CsPr3CTe3 in P6_3/m
functional: r2SCAN+rVV10
weighted surface energy of the Wulff shape: 0.26 J/m²
area fraction of the dominant facet family in the Wulff shape: 81 %
degree of flatness of the equilibrium particle shape: 1
elongation of the crystal's equilibrium form: 3.06
sphericity of the equilibrium crystal shape: 0.80
5 nm particle formation energy: -1.180 eV atom⁻¹

Li3Ba4CuP4 in P6_3/mmc
functional: HSE06 hybrid DFT
calculated minimum direct energy gap: 1.14 eV
calculated band gap including spin-orbit coupling: 1.14 eV

Ge2Nb9S6 in P-62m
functional: GGA-PBEsol
elastic shear modulus: 56 GPa
Young's modulus: 147 GPa

Bi2O3 (bismuth oxide) in I2_13
functional: HSE06 hybrid DFT
calculated minimum direct energy gap: 3.25 eV
measured: Bi2O3 (β, tetragonal, P-421c): band gap 2.58 eV

ZnIn2TiO6 in R3
functional: r2SCAN meta-GGA
ΔHf: -2.19 eV atom⁻¹

MgO (magnesium oxide)
functional: r2SCAN meta-GGA
atomic volume: 9.3 Å^3/atom
measured: volume 9.34 Å³/atom (300 K, diffraction)

Mg16TcAs7N24 in Pm
functional: r2SCANh
ΔHf: -0.65 eV atom⁻¹

LiHCO3 (lithium bicarbonate) in P2_1/c
functional: r2SCAN+rVV10
magnetic moment: 0.00 Bohr magnetons per atom

(10-14)-oriented Ga2Ti3O8 surface in R-3m
functional: r2SCAN meta-GGA
γ_surf: 0.19 J/m²

Sr3ONF in Imm2
functional: HSE06 hybrid DFT
ΔHf: -2.16 eV atom⁻¹

BaLa3Ru7IrB8 in P-1
functional: r2SCAN meta-GGA
ΔHf: -0.55 eV atom⁻¹

MnAl in Pnma, no spin
functional: r2SCAN meta-GGA
ΔHf: 0.13 eV atom⁻¹
measured: MnAl (phase not stated): formation enthalpy -43.4 kJ/mol

Pr7O8Te2 in R-3m
functional: r2SCAN+D4
remark: 4f moments left out; the magnetic order is undecided
maximum on-site magnetic moment: 0.08 Bohr magnetons
volume magnetization μ0M: 0.01 T
magnitude of the spin polarisation of the Fermi-level density of states: 1 %

Ta7Nb2Ga4C6 in P2/m
functional: GGA-PBEsol
calculated density: 11.81 g/cm3
decomposition energy (negative if stable): 10 meV per atom
density of states at the Fermi energy: 0.21 per eV per atom

RuTaO4 in P-42_1m, neutral O vacancy
functional: r2SCAN meta-GGA
vacancy-induced change in total magnetic moment: 0.00 Bohr magnetons

GdFeSb17As5S36 in P1
functional: r2SCAN+rVV10
atomic volume: 24.2 Å^3/atom